Calculated properties

formula	symmetry	case	functional	elastic shear modulus [GPa]	Young's modulus [GPa]	measured
WPt	P4/mmm	-	r²SCAN	157	406	-
lead bismuth oxyiodide	P4/mmm	-	r2SCAN+rVV10	29	74	-
ZrCoSn	P-62m	spin-restricted	r²SCAN	72	187	-
cubic BZO	Pm-3m	-	r²SCAN	101	250	shear modulus 103 GPa (cubic perovskite), Young's modulus 240.5 GPa (polycrystal, 96% dense, 298 K)
SrAuBi	P6_3mc	-	r²SCAN	23	59	-
LiTaPt2	C2/m	-	r²SCAN	59	149	-
mercury polonide	Fm-3m	-	r2SCAN+rVV10	17	46	-
monoclinic nickel diphosphide	C2/c	-	r²SCAN	76	188	-
phoenicochroite (lead chromate oxide)	-	-	r²SCAN	14	37	-
TaCo2Al5	I4/mmm	-	r²SCAN	117.3	283	-
ZrNiBe	Pnma	-	r²SCAN	63	164	-
NpNi2	Fd-3m	-	r²SCAN	50.8	135	-
WMoC	Pna2_1	-	r²SCAN	167	429	-
VNiSn	P6_3/mmc	-	r²SCAN	68	174	-
SrPdPb	P-62m	-	r²SCAN	25.8	67.1	-
Ca2Ge	Pnma	-	r2SCAN+rVV10	24	61	-
UO3	Pm-3m	-	r2SCAN+U	67	176	-
TaWB2	Amm2	-	GGA-PBE	200.3	496	-
KOsF6	R-3	-	r2SCAN+rVV10	15	38	-
Li2NiO2	Immm	-	r2SCAN+rVV10	58	149	-
Li2AuSb	F-43m	-	r2SCAN+rVV10	26	70	-
GdSc2B6	P6/mmm	-	r²SCAN	170	388	-
TiV2B2	Cmmm	-	r²SCAN	186	444	-
Hf3Os2Ir	P-3m1	-	r²SCAN	40	113	-
GdMg3	Pm-3m	-	GGA-PBE	16	42	-
FeRuP	Pnma	spin-restricted	r²SCAN	105	281	-
ScCrP	Pnma	spin-restricted	r²SCAN	77	196	-
Ru2OsRh2Ir3	Cmmm	-	GGA-PBE	210	517	-
KAuS2	C2/m	-	r²SCAN	8	23	-
NiAuSnBi	P3m1	-	r²SCAN	31	85	-
TbPd4In3	P4/mmm	-	GGA-PBE	31	85	-
sodium orthothioborate	R32	-	GGA-PBE	9	22	-